According to rev-vdW-DF2, ordered Ga$_{0.2}$Al$_{0.8}$P$_{0.4}$As$_{0.6}$ (space group I$\bar{4}$m2, no. 119) (+1.5% uniaxial deformation along [110]) has a volume of 22.3 Å³/atom.
According to HSE06, indium mononitride (InN) has a volume of 15.5 Å³/atom. When it is measured, the volume is 15.39 Å³/atom (diffraction).